DFT results

With r2SCAN, we obtain for orthorhombic CaZn2F6 (Pbcn) an E_f of -3.14 eV atom⁻¹.
With r2SCAN, we obtain for orthorhombic Hf3NbB4 (Amm2) a G of 183 GPa and a Young modulus of 428 GPa.
When Nb3Si (P42/n) is measured, the volume is 16.95 Å³/atom (diffraction). With r2SCAN+rVV10, we obtain for Ti3P-type Nb3Si a V/N of 16.9 Å^3/atom.
Calculations on orthorhombic BaCuScS3 (Cmcm) with the study of doping limits (r2SCAN+rVV10, against HSE06's band edges) yield an n-type doping limit below the CBM of 0.19 eV and a p-type doping limit relative to the valence band maximum of -0.62 eV.
With r2SCAN, we obtain for trigonal K4Hf5O12 (P-3m1) a calculated smallest valence-to-conduction band separation at the same k-point of 3.80 eV.
With r2SCAN, we obtain for rhombohedral Sc2SbS (R-3m) a V/N of 21.3 Å^3/atom.
Calculations on tetragonal LuPtGa5 (P4/mmm) with r2SCAN yield a B_0 of 97 GPa.
With r2SCAN, we obtain for the (0001) facet of rhombohedral Cs2Pd2Hg (R-3m) (remark: on (0001), next to Cs and Pd) a r2SCAN E_act for surface dissociation of H2 (gas-phase initial state) of 0.574 eV, a r²SCAN co-adsorption energy of adjacent H2 fragments of 0.38 eV and a r2SCAN TS energy for H2 dissociation relative to the gas-phase molecule and clean surface of 0.57 eV.
With r2SCAN, we obtain for orthorhombic CuAlSeS (I212121) an ε_∞ (r2SCAN) of 6.47.
With r2SCAN, we obtain for Zn2SnSiN4 (Pmn21) an ε_∞ (r2SCAN) of 5.61.
Calculations on monoclinic V15AuC8 (Cm) with r2SCAN yield a B_0 of 222 GPa.
Calculations on rhombohedral Y3MnNi8 (R3m) with r2SCAN yield a ρ_calc of 7.56 g/cc, a formation energy with respect to competing phases of 3 meV atom⁻¹, an energy of cohesion of 4.75 eV atom⁻¹ and a DOS(E_F) of 0.70 per eV per atom.
With r2SCAN+rVV10, we obtain for tetragonal Zn2SbI (I-42d) a ρ_calc of 5.18 g/cc, a formation energy with respect to competing phases of 41 meV atom⁻¹ and an energy of cohesion of 2.12 eV atom⁻¹.
Calculations on trigonal HfZr2C3 (P-3m1) with r2SCAN yield a ρ_calc of 8.53 g/cc, a formation energy with respect to competing phases of 3 meV atom⁻¹, an energy of cohesion of 7.79 eV atom⁻¹ and a DOS(E_F) of 0.13 per eV per atom.
Calculations on triclinic Ni2Zn13 (P-1) with r2SCAN yield a magnetization M of 0.00 μ_B/atom.
Calculations on tetragonal Os2Ge3 (P-4c2) with r2SCAN+rVV10 yield an E_f of -0.06 eV atom⁻¹.
Calculations on the (0001) facet of hexagonal Ru5Ir (P-62m) with r2SCAN (remark: on the Ru side of (0001), next to Ru) yield a r2SCAN E_act for surface dissociation of N2 (gas-phase initial state) of 0.73 eV, a DFT-r2SCAN reaction barrier for N2 dissociation from the adsorbed molecular precursor of 1.48 eV, a r2SCAN TS energy for N2 dissociation relative to the gas-phase molecule and clean surface of 0.73 eV and a r²SCAN co-adsorption energy of adjacent N2 fragments of -2.10 eV.
With band alignment in G0W0 (on r2SCAN's bands), we obtain for the (001) facet of monoclinic LaWBO6 (P21) a G0W0 ionization potential of the most stable surface of 10.48 eV and a depth of the G0W0 quasiparticle conduction band edge below the vacuum level of 4.16 eV.
With r2SCAN, we obtain for the (118) facet of tetragonal Ca2Pt7AlP3 (I-4m2) a surface energy σ of 1.25 J m⁻².
Calculations on the (0001) facet of hexagonal Nb3AlC2 (P63/mmc) with r2SCAN yield a r2SCAN molecular adsorption energy of H2 of -0.66 eV.
Calculations on monoclinic CaNb2O6 (calcium metaniobate) (P21/c) with HSE06 yield a HSE06 minimum same-k energy spacing from the lowest conduction band to the next near the conduction band minimum (up to 5 eV) of 0.01 eV.
Calculations on a neutral vacancy on the O sublattice in monoclinic PbMnO3 (lead manganite) (C2/c) (O-rich conditions) with r2SCAN yield an energy of formation of 1.96 eV.
With r2SCAN+rVV10, we obtain for the (105) facet of tetragonal BaGaBi2 (I4/mmm) a vacuum work function of 3.57 eV.
With r2SCAN, we obtain for the (0001) facet of rhombohedral NaCd4As3 (R-3m) a surface energy σ of 0.35 J m⁻².
Calculations on the (01-12) facet of Chevrel-phase AgMo6Se8 with r2SCAN yield a surface energy σ of 0.44 J m⁻².
Calculations on orthorhombic CrFeP (Pnma) with r2SCAN yield a ρ_calc of 6.71 g/cc, a formation energy with respect to competing phases of -129 meV atom⁻¹ and an energy of cohesion of 4.35 eV atom⁻¹.
With RPBE, we obtain for the (110) facet of L21 Fe2NbGa a RPBE-calculated carbon adsorption energy ΔE_C* of 0.77 eV.
With r2SCAN+rVV10, we obtain for the (100) facet of half-Heusler LuPdBi a surface energy σ of 1.28 J m⁻².
With G0W0 with spin-orbit coupling, we obtain for triclinic Bi6Ti3WO18 (P1) a calculated band gap of 3.80 eV.
As measured, Al0.5In0.5N (alloy, wurtzite, P63mc) has an optical gap of 2.56 eV (film, sputtered on sapphire, degenerate n-type 10^20-10^21 cm-3, Burstein-Moss shifted). With HSE06, we obtain for orthorhombic InAlN2 (Pmc21) a calculated band gap of 2.54 eV.
Calculations on cubic CdZn3Se4 (P-43m) with G₀W₀@r2SCAN yield a calculated smallest vertical QP gap minus fundamental QP gap (G₀W₀ without e–h interaction) of 0.00 eV.
Calculations on tetragonal BaRh2B2 (I4/mmm) with HSE06 yield a calculated band gap of 0.00 eV.